When BaIr2As2 (I4/mmm) is calculated with r2SCAN, the lattice constant a is 4.068 Å, the lattice constant c is 12.99 Å, the density is 10.38 g/cm³ and the mean distance to the nearest neighbour is 2.653 Å. Experiment gives BaIr2As2 (I4/mmm) a = 4.052, c = 12.787 Å (polycrystal, 295 K, powder X-ray diffraction). We ran r2SCAN on HfMoC (P31m, no. 157) and found that its formation energy is -0.52 eV per atom. We ran r2SCAN on HfCuGa (Immm, no. 71) and found that its density is 10.77 g/cm³, its mean distance to the nearest neighbour is 2.555 Å, its lattice constant a is 4.161 Å, its lattice constant b is 6.310 Å, its lattice constant c is 7.324 Å and its mean distance from the Ga site to its 11 nearest neighbours is 2.818 Å. We ran HSE06 on Ni3Zn3Ga (R-3m, no. 166) and found that its formation energy is -0.27 eV per atom. When Sc2AlN3 (I4/mmm, no. 139) is calculated with SCAN, the calculated smallest direct gap is 0.765 eV. When Al2S2Te (I4_1md, no. 109) is calculated with AK13 (remark: doubtful), the electron effective mass is 0.68 electron masses. We ran r²SCAN+D3(BJ) on ordered In1.5Al0.5S3 (Cm, no. 8) and found that its lattice constant a is 6.578 Å, its lattice constant b is 3.760 Å, its lattice constant c is 18.25 Å, its density is 4.176 g/cm³, its mean distance to the nearest neighbour is 2.429 Å and its β of the conventional cell is 96.67 °. We ran r2SCAN on ZrGeC2 (P3m1) and found that its formation energy is 0.11 eV per atom. We ran PET-OMAD-S (machine-learned potential) on Y6ZnGeN8 (P-42m) and found that its bulk modulus is 117 GPa. We ran PET-OMAD-S (machine-learned potential) on RhIrCu4 (P4/mmm, no. 123) (remark: without LO-TO splitting) and found that its highest zone-center phonon is 252 cm⁻¹. When NaAgSe (F-43m, no. 216) is calculated with PBEsol, the formation energy is -0.53 eV per atom. We ran MACE-MPA-0+D3(BJ) (machine-learned potential) on CsCuSe (Cmcm, no. 63) (under uniaxial strain of -1.2% in the [100] direction) and found that its lowest optical phonon at the zone centre (negative if imaginary) is 25.15 cm⁻¹. We ran r2SCAN on CaZnO2 (Cmcm, no. 63) and found that its calculated band gap is 2.85 eV. When Ag5AuCu2 (I4/mmm, no. 139) is calculated with MACE-MPA-0 (machine-learned potential), the elastic constant C44 is 44.54 GPa, the Poisson's ratio (Hill average) is 0.356, the longitudinal speed of sound in a polycrystal is 3.566 km/s, the transverse speed of sound in a polycrystal is 1.686 km/s and the elastic Debye temperature is 221.5 K. When SC16 AlAs is calculated with r2SCAN, the density is 3.998 g/cm³, the mean distance to the nearest neighbour is 2.409 Å, the lattice constant a is 6.970 Å and the mean distance from the Al site to its 4 nearest neighbours is 2.489 Å. When AlAs (F-43m) is measured, the density is 3.73 g/cm³ (300 K). When Cd5NiO6 (C2/m, no. 12) is calculated with r2SCAN, the magnetic moment is 0.17 μB per atom. We ran r2SCAN on Mg2HgZnSe4 (P3m1, no. 156) (remark: doubtful) and found that its lattice thermal conductivity along the c axis at 300 K is 1.067 W/(m K). When V2Ru2Pt3Au (Fmmm, no. 69) is calculated with SevenNet-l3i5 (machine-learned potential), the shear modulus (Hill average) is 84.94 GPa, the Young's modulus (Hill average) is 228.5 GPa, the highest zone-centre vibration of the computed cell is 237.2 cm⁻¹, the Poisson's ratio (Hill average) is 0.345, the longitudinal speed of sound in a polycrystal is 4.849 km/s and the transverse speed of sound in a polycrystal is 2.358 km/s. When BaLa2SnO6 (R3, no. 146) is calculated with r2SCAN, the electron effective mass is 0.53 electron masses. We ran r²SCAN+D3(BJ)-ATM on YAgTeSe (Cmm2, no. 35) and found that its formation energy is -1.27 eV per atom. We ran PBEsol on Rb2NaCdF6 (Fm-3m) and found that its shear modulus (Hill average) is 17.70 GPa, its Young's modulus (Hill average) is 46.03 GPa, its elastic constant C11 is 70.82 GPa, its elastic constant C12 is 22.24 GPa, its elastic constant C44 is 14.29 GPa and its Poisson's ratio (Hill average) is 0.300. When RuGe2Al6 (P-62m, no. 189) is calculated with PET-OMat-S (machine-learned potential), the elastic constant C44 is 18.19 GPa, the Poisson's ratio (Hill average) is 0.382, the longitudinal speed of sound in a polycrystal is 4.942 km/s, the transverse speed of sound in a polycrystal is 2.163 km/s and the elastic Debye temperature is 284.4 K. When Ta2NbSe6H3 (Cm, no. 8) is calculated with HSE06+D3, the highest zone-centre vibration of the computed cell is 1356 cm⁻¹ and the energy of mixing from TaSe2H and NbSe2H in the R3m structure is -0.967 meV/atom. We ran HISS on BaAg2Si2 (I4/mmm, no. 139) (under biaxial strain of +2% in the (110) plane) and found that its density of states within about 0.2 eV of the Fermi level is 0.301 states/eV per atom, its energy relative to the unstrained cell is 7.483 meV/atom and its mean in-plane stress, positive in tension is 2.549 GPa.